First-principles data

With DFT (r2SCAN), we obtain for Co2SnS4 (I-42m) a volume per atom of 22 Å³/atom.
With r2SCAN+U, we obtain for monoclinic LiCuVF$_{7}$ (C2, No. 5) a calculated E$_{g}$ (direct) of 1.17 eV.
With hybrid DFT (HSE06), we obtain for orthorhombic NiTa$_{2}$Se$_{2}$S$_{3}$ (Cmcm, No. 63) a calculated VBM–CBM gap of 0.3 eV.
With r2SCAN+U, we obtain for rhombohedral CoO6WZn2 (R3) a total magnetic moment per atom of 0.0 Bohr magnetons per atom.
Calculations on Bi3O2S2Cl (I4mm) with r2SCAN+rVV10 yield an E$_{f}$ of -1.1 eV/atom.
With DFT-PBE, we obtain for rock-salt aluminum nitride a volume per atom of 8 Å³/atom. Measurements on AlN (P63mc) find a volume of 10.43 Å³/atom (diffraction).
With DFT-PBE, we obtain for ZrBe2H (P-6m2) an E$_{f}$ of -0.3 eV/atom.
With DFT (r2SCAN), we obtain for cubic TaNbCr$_{4}$ (F$\bar{4}$3m, No. 216) a calculated VBM–CBM gap of 0.0 eV.
Calculations on Eu(OH)2I (P21/m) with DFT-PBEsol yield a calculated non-4f bandgap E$_{g}$ (Hubbard-I limit) of 1.8 eV.
Calculations on hexagonal TaWOs$_{3}$Ir$_{3}$ (P6$_{3}$/mmc, No. 194) with DFT (r2SCAN) yield a volumetric mass density of 21.42 g/cm3, a formation energy ΔE$_{cp}$ relative to the most competing phases of 97 meV atom⁻¹, a cohesive energy E$_{c}$ of 8.01 eV/atom and a DOS at E$_{F}$ of 0.81 per eV per atom.
Calculations on Mn3Si (P63/mmc) with DFT-PBE yield a calculated VBM–CBM gap of 0.0 eV. Experimentally, Mn3Si (Fm-3m) has a band gap of 0 eV (a metal, no gap).
Calculations on half-Heusler ErPtSb with DFT (r2SCAN) (remark: 4f levels left out) yield a calculated VBM–CBM gap of 0.3 eV.
With DFT (r2SCAN), we obtain for cubic sodium oxide (Na$_{2}$O) (Fm$\bar{3}$m, No. 225) a bulk elastic modulus of 53 GPa. As measured, it has a bulk modulus of 55.6 GPa (synchrotron powder X-ray diffraction in a diamond anvil cell).
With HSEsol, we obtain for trigonal TlCu$_{3}$S$_{2}$ (P$\bar{3}$m1, No. 164) an E$_{f}$ of -0.3 eV/atom. Experimentally, TlCu3S2 (C2/m) has a formation enthalpy of -159.2 kJ/mol (298 K, EMF).
With hybrid DFT (HSE06), we obtain for NaGa(CO3)(OH)2 (Imma) a calculated VBM–CBM gap of 6.2 eV.
Calculations on tetragonal NdZrAs (P4/nmm, No. 129) with DFT (r2SCAN) (remark: 4f moments left out) yield a maximum magnetic moment on an individual atom of 0.19 μB, a magnetic polarization J of 0.09 T, a magnitude of the spin polarization at the Fermi level of 13 % and a lowest energy among non-FM spin configurations, referenced to FM of 6 meV per magnetic atom.
With DFT (r2SCAN), we obtain for orthorhombic SrCdSb$_{2}$ (Pnma, No. 62) a volumetric mass density of 6.09 g/cm3, a formation energy ΔE$_{cp}$ relative to the most competing phases of 12 meV atom⁻¹, a cohesive energy E$_{c}$ of 2.69 eV/atom and a DOS at E$_{F}$ of 0.069 per eV per atom.
With DFT (r2SCAN), we obtain for Sr2RuTcO6 (Cmcm) a volume per atom of 12 Å³/atom.
Calculations on monoclinic Ba$_{2}$CaUO$_{6}$ (P2$_{1}$/c, No. 14) with DFT (r2SCAN) yield a calculated VBM–CBM gap of 2.5 eV.
Calculations on cubic indium nitride (InN) (Pm$\bar{3}$m, No. 221) with DFT (r2SCAN) yield a maximum magnetic moment on an individual atom of 0.17 μB, a magnetic polarization J of 0.07 T, a magnitude of the spin polarization at the Fermi level of 77 % and a lowest energy among non-FM spin configurations, referenced to FM of 7 meV per magnetic atom.
With r2SCAN+rVV10, we obtain for monoclinic Rb$_{2}$Tl$_{8}$S$_{5}$ (C2/m, No. 12) a bulk elastic modulus of 17 GPa.
With DFT (r2SCAN), we obtain for hexagonal CsAuSb (P6$_{3}$/mmc, No. 194) a total magnetic moment per atom of 0.1 Bohr magnetons per atom.
Calculations on LiBeN (P21/c) with DFT (r2SCAN) yield a shear modulus G of 82.4 GPa and an E of 197 GPa.
Calculations on tetragonal CdFe$_{2}$S$_{4}$ (I$\bar{4}$, No. 82) with DFT (r2SCAN) yield a maximum magnetic moment on an individual atom of 3.41 μB, a magnetic polarization J of 0.00 T and a lowest energy among non-FM spin configurations, referenced to FM of -511 meV per magnetic atom.
With an optimally tuned hybrid (PBE-based, with a spin-orbit correction), we obtain for ZnTiN2 (P3m1) a calculated lowest direct band gap minus fundamental band gap from the optimally tuned hybrid of 0.30 eV.
Calculations on trigonal lithium hexafluorosilicate (Li$_{2}$SiF$_{6}$) (P312, No. 149) with DFT (r2SCAN) yield a volumetric mass density of 2.97 g/cm3, a formation energy ΔE$_{cp}$ relative to the most competing phases of 22 meV atom⁻¹ and a cohesive energy E$_{c}$ of 4.82 eV/atom. Experiment gives Li2SiF6 (hexagonal, P321) a density of 2.8 g/cm³.
With DFT-PBE, we obtain for CaAlF5 (Cm) a volumetric mass density of 2.79 g/cm3, a formation energy ΔE$_{cp}$ relative to the most competing phases of 78 meV atom⁻¹ and a cohesive energy E$_{c}$ of 5.22 eV/atom.
Calculations on rhombohedral Hf$_{14}$Sn (R$\bar{3}$, No. 148) with a learned potential, quasi-harmonic to first order, on a structure that the potential relaxed and DFT didn't yield a thermal expansion coefficient along the c axis at room temperature from a machine-learned potential of 6.1 ppm/°C.
With r2SCAN+rVV10, we obtain for orthorhombic Sr2Si (Pnma) a bulk elastic modulus of 32 GPa.
Calculations on BaLu2S4 (Pnma) with hybrid DFT (HSE06) yield a calculated E$_{g}$ (direct) of 2.60 eV, a volumetric mass density of 5.90 g/cm3 and a formation energy ΔE$_{cp}$ relative to the most competing phases of -71 meV atom⁻¹. In the lab, it shows a density of 5.99 g/cm³ (CaFe2O4 type, X-ray density).
With diffusion Monte Carlo on cohesion (with LDA's fixed nodes, against r2SCAN+rVV10), we obtain for triclinic AlSeCl$_{7}$ (P1, No. 1) a DMC correction to E$_{coh}$ of -0.10 eV/atom.
Calculations on orthorhombic LiLuO$_{2}$ (Pca2$_{1}$, No. 29) with DFT (r2SCAN) yield a volume per atom of 11 Å³/atom.